Calculated properties

1. AlCdInO4 (No. 160): LDA volume 12.0 Å³/atom
2. Sn2GeSiO8 (Cmm2), -3% uniaxial strain along [001]: rigid-ion Morse (force field) volume 10.2 Å³/atom
3. CuAu-ordered AlGaAs2 (P-4m2), -0.5% uniaxial strain along [100]: GFN1-xTB (tight binding) volume 22.8 Å³/atom
4. Sn2FeNbO6 (Pmm2), +0.8% uniaxial strain along [010]: rev-vdW-DF2 volume 13.8 Å³/atom
5. Pb3HfNb2O9 (Cmmm), -1% biaxial strain in the (001) plane: MACE-MPA-0 (machine-learned potential) volume 13.9 Å³/atom
6. zinc-blende HgSe: AM05 volume 30.2 Å³/atom [lab value: volume 28.07 Å³/atom (diffraction)]
7. Ni (Fm-3m), at 6 GPa: PBEsol volume 10.1 Å³/atom [lab value: Ni (Fm-3m) at ambient pressure: volume 10.94 Å³/atom (diffraction)]
8. Pd2Zn (Cmcm), at 8 GPa: PBEsol volume 13.5 Å³/atom
9. demicheleite-(Br) (BiBrS), +2.25% uniaxial strain along [010]: LDA volume 25.9 Å³/atom [lab value: unstrained BiBrS (Pnma): volume 26.00 Å³/atom (diffraction)]
10. GaIn2N3 (P3m1): PBE volume 14.7 Å³/atom
11. SnSi3O8 (C2/m), +0.5% biaxial strain in the (100) plane: r²SCAN volume 8.8 Å³/atom
12. Al3CrO6 (No. 146): PBEsol volume 8.8 Å³/atom
13. Ba2ZrTiO6 (P4/mmm), +2% uniaxial strain along [110]: PET-MAD-S 1.6 (machine-learned potential) volume 14.0 Å³/atom
14. La2ScTa (Pmm2): PET-OMat-S (machine-learned potential) volume 26.8 Å³/atom
15. ZrAu2 (I4/mmm): SevenNet-l3i5 (machine-learned potential) volume 19.3 Å³/atom
16. ZrSc5N6 (C2/m): PBE volume 11.6 Å³/atom
17. Al3As2Sb (No. 156): r²SCAN+D3(BJ) volume 24.7 Å³/atom
18. BiNbO6Pb2 (No. 123): PBEsol volume 14.9 Å³/atom
19. Co2NiRuSi8 (No. 12), +2% biaxial strain in the (100) plane: PET-OMat-S (machine-learned potential) volume 13.9 Å³/atom
20. C4Hf5Si2Ta (No. 164): LDA volume 13.7 Å³/atom
21. moganite (O2Si): non-SCC DFTB (tight binding) volume 12.5 Å³/atom [lab value: volume 12.67 Å³/atom (298 K, diffraction)]
22. Cu6IrRh (No. 187), +2.4% biaxial strain in the (0001) plane: PET-OMat-S (machine-learned potential) volume 12.9 Å³/atom
23. AsGaIn2Sb2 (No. 44): PBEsol volume 30.3 Å³/atom
24. Al7Er4V4 (No. 139): PBE volume 19.6 Å³/atom